Calculated properties

Q: What does rVV10 give for trigonal Nb2ReS8Zr (P3m1)?
A: The K0 is 51 GPa.

Task: estimate the GFN1-xTB (tight binding) result for trigonal Ge8PbSi3 (P3m1).
Answer: lowest zone-centre optic mode frequency (negative when imaginary) 20.11 cm-1

Q: What does PBEsol give for cubic AlCo7 (Fm-3m)?
A: The volume is 10.6 A^3/atom.

Q: What does HSE06 give for rhombohedral AsIn4P3 (R3m) (remark: doubtful: it includes the strain energy of another functional's geometry)?
A: The formation energy from the elements is -0.34 eV atom⁻¹.

Q: What does HSE06 give for cubic Co2PbSc (Fm-3m) (remark: doubtful)?
A: The formation energy from the elements is -0.29 eV atom⁻¹.

Q: What does sX-LDA give for monoclinic Br2Sn (C2/m) (at 8 GPa)?
A: The calculated band gap Eg is 1.22 eV.
In the lab, Br2Sn (Pnma) at ambient pressure shows a band gap of 3.4 eV (powder, 300 K, diffuse reflectance).

Q: What does BLYP give for orthorhombic AgO2Sb (Pnma) (remark: doubtful: it includes the strain energy of another functional's geometry)?
A: The formation energy from the elements is -0.86 eV atom⁻¹.

Q: What does TASK give for monoclinic Al3AsPSb (Cm) (remark: doubtful)?
A: The hole effective mass (harmonic mean over directions) is 0.409 mₑ.

Q: What does PBEsol+DMFT give for tetragonal As2BaCrNi (I-4m2) ((100) biaxial strain, ε = +2.4%)?
A: The largest lasting magnetic moment of any d shell in the paramagnetic regime is 2.435 Bohr magnetons and the largest instantaneous d-shell moment m_inst is 3.069 Bohr magnetons.

Task: estimate the PET-OMat-S (machine-learned potential) result for In5N3As2 (R-3m).
Answer: volume 17.1 A^3/atom

Task: estimate the PET-OMAD-S+D3(BJ) (machine-learned potential) result for monoclinic Al4P3Sb (P21).
Answer: volume 19.6 A^3/atom

Task: estimate the PET-OMAD-S (machine-learned potential) result for trigonal CVW (P31m).
Answer: lowest zone-centre optic mode frequency (negative when imaginary) 127.9 cm-1

Task: estimate the B3PW91 result for orthorhombic AuSbSr2 (Amm2) (remark: doubtful).
Answer: calculated band gap Eg 0.45 eV

Q: What does HSE06 give for cubic SiV6W (Pm-3) (remark: without LO-TO splitting)?
A: The highest-frequency Γ mode without LO–TO splitting is 318 cm-1.

Q: What does PBEsol give for Cu3ZnAl2 (P4/mmm)?
A: The K0 is 133 GPa.

Task: estimate the PBEsol result for NaAgLiSb (P63mc) (remark: doubtful: the cell and its end members may not have kept one structure).
Answer: energy relative to the composition-weighted average of Na2LiSb and Ag2LiSb in their P63/mmc forms -2.413 meV atom⁻¹

Task: estimate the r²SCAN+D3(BJ) result for trigonal Se4Sn2Te2Zr (P3m1) ((0001) biaxial strain, ε = +0.75%).
Answer: cell parameter a 3.916 angstrom, lattice parameter c 19.08 angstrom, crystallographic density Dx 5.895 g/cm3, ⟨dNN⟩ 2.766 angstrom, shortest Se nearest-neighbour distance 2.690 angstrom and longest Se–neighbour distance in the first coordination sphere 2.743 angstrom

Q: What does PBEsol give for monoclinic CdLiNaO2 (C2/m) ((001) biaxial strain, ε = +0.75%)?
A: The elastic strain energy is 0.544 meV atom⁻¹ and the mean in-plane stress σ∥ (positive = tensile) is 0.882 GPa.

Task: estimate the DD-r²SCANH result for wolframite InTaO4 (P2/c) (+2.25% shear strain between [100] and [010]).
Answer: calculated minimum vertical band gap 6.369 eV

Task: estimate the optB86b-vdW result for Rh3CuAl2 (P4/mmm).
Answer: density of electronic states g(E) within roughly 0.2 eV on either side of the Fermi level 0.506 states/eV per atom

Q: What does PBEsol give for L12 AgPt3 (remark: doubtful)?
A: The density of electronic states g(E) within roughly 0.2 eV on either side of the Fermi level is 0.913 states/eV per atom.

Q: What does PBEsol give for tetragonal Co5MnPt2 (I4/mmm)?
A: The K0 is 214 GPa.

Task: estimate the r²SCAN result for trigonal Pt2Sc3 (P-3m1).
Answer: bulk resistivity × MFP, c direction 15.63 10⁻¹⁶ Ω m²

Q: What does r²SCAN+D3(BJ) give for Li3RhO4 (Cmmm)?
A: The maximum atom-resolved spin moment is 0.922 Bohr magnetons.